Benchmark for C2H7NaO4S2 (Pna21)

### Volume
| source | value | notes |
|---|---|---|
| r2SCAN+rVV10 | 10.79 Å³/atom | calculated |
| measured | 11.29 Å³/atom | 223 K, diffraction |